Simulation summary

Task: estimate the PBEsol result for an atomically thin sheet of NbMo2ReS8 (+2% biaxial strain in its plane).
Answer: average nearest-neighbor distance 2.402 Å, z<sub>max</sub> − z<sub>min</sub> of the atomic positions 3.146 Å, minimum first-shell coordination distance d<sub>min</sub> of Mo 2.397 Å and maximum distance from Mo to its first-shell neighbors 2.417 Å

Q: What does LDA give for Co<sub>2</sub>Ag<sub>3</sub>Cu<sub>11</sub> (P3m1)?
A: The net spin moment is 0.18 μ_B/atom.

Q: What does PBEsol give for Sr<sub>2</sub>TiRuO<sub>6</sub> (I4/m) (uniaxial [001] strain of -1.5%)?
A: The cell volume per atom is 11.8 Å³/atom.

Task: estimate the r2SCAN result for Ti3P-type Ta<sub>3</sub>Si (uniaxial [001] strain of +0.8%).
Answer: DOS within ~0.4 eV of E<sub>F</sub> 0.534 states/eV per atom, E(ε) − E(0) 0.762 meV/atom and applied uniaxial stress (σ > 0 for tension) 1.920 GPa

Q: What does PBE give for Li<sub>2</sub>CuNbO<sub>4</sub> (P-6m2)?
A: The DOS within ~0.2 eV of E<sub>F</sub> is 0.274 states/eV per atom.

Task: estimate the HSE06@PBE result for YLuO<sub>3</sub> (P3m1) (+2.4% [0001] uniaxial strain, lateral dimensions fixed).
Answer: computed bandgap 6.07 eV

Q: What does PET-OMat-S (machine-learned potential) give for MgCuSn (F-43m)?
A: The cell volume per atom is 20.2 Å³/atom.
Experiment gives MgCuSn (F-43m) a volume of 20.09 Å³/atom (diffraction).

Q: What does PBEsol give for Pt<sub>5</sub>InP (P4/mmm) (-0.75% equibiaxial strain in (001))?
A: The cell volume per atom is 15.4 Å³/atom.

Task: estimate the HSE06 result for ZrTiS4 (P-3m1) (+1% biaxial strain in the (0001) plane) (remark: doubtful: the step to a band edge, which was taken from another method's bands, may not hold here).
Answer: computed bandgap 0.82 eV

Task: estimate the LDA result for Li2LuCl5 (I4/m) (-2.25% uniaxial strain along [110]).
Answer: cell volume per atom 21.1 Å³/atom

Q: What does HSE03 give for InGaSe<sub>2</sub> (P-6m2)?
A: The computed bandgap is 1.11 eV.

Task: estimate the PBEsol result for HfNbTi<sub>2</sub>O<sub>8</sub> (P-4m2).
Answer: net spin moment 0.07 μ_B/atom

Task: estimate the PBEsol result for SrCoSO<sub>2</sub> (P4/mmm).
Answer: net spin moment 0.00 μ_B/atom

Task: estimate the r2SCAN result for Pb<sub>3</sub>SiS (P3m1) (at 2 GPa).
Answer: computed bandgap 0.00 eV

Q: What does GFN1-xTB (tight binding) give for Al<sub>8</sub>As<sub>7</sub>Bi (Pmm2) (remark: without LO-TO splitting)?
A: The highest optical phonon frequency at Γ is 359 1/cm.

Q: What does PET-MAD-S 1.6 (machine-learned potential) give for trigonal BaSi2 (P-3m1) (-3% biaxial strain in the (0001) plane)?
A: The lowest optical phonon frequency at Γ (imaginary shown as negative) is 133.3 1/cm.